DFT results

beta-moly disilicide | DFT-LDA | volume 13.0 Å³/atom [expt.: MoSi2 (I4/mmm): volume = 13.42 Å³/atom (diffraction)]